{"compound": "4H-tin disulfide", "method": "PBE+D3(BJ)", "calculated band gap [eV]": 1.08, "observed": "band gap 2.22 eV (4-layer polytype, optical absorption)"}
{"compound": "rhombohedral As2PbPt", "space_group": "R3m", "system": "under an applied pressure of 4 GPa", "method": "DFT (PBEsol)", "calculated band gap [eV]": 0.00}
{"compound": "monoclinic Cd3Mg3SeTe5", "space_group": "Cm", "method": "PBE0@PBE", "calculated band gap [eV]": 2.67}
{"compound": "rhombohedral LiNaNbO6Ta", "space_group": "R3", "system": "biaxial ε_∥ = +2%, (10-10) plane", "method": "PBE0@PBE", "calculated band gap [eV]": 5.70}
{"compound": "monoclinic In4S5Se", "space_group": "C2", "system": "+1% [100] uniaxial strain", "method": "HSE06@PBE", "remark": "doubtful: the step to a band edge, which was taken from another method's bands, may not hold here", "calculated band gap [eV]": 1.29}
{"compound": "orthorhombic sodium niobate (NaNbO3)", "space_group": "Pna21", "system": "biaxial ε_∥ = -1.5%, (001) plane", "method": "DFT-LDA", "remark": "doubtful", "calculated band gap [eV]": 2.75, "observed": "unstrained NaNbO3 (Pbcm): band gap 3.48 eV"}
{"compound": "alpha-cristobalite silica", "method": "HSE06@PBE", "calculated band gap [eV]": 7.33, "observed": "SiO2 (phase not stated): band gap 9.0 eV (indirect)"}
{"compound": "tetragonal C3Ge2HfSi4", "space_group": "I-4m2", "method": "DFT (PBE)", "calculated band gap [eV]": 0.00}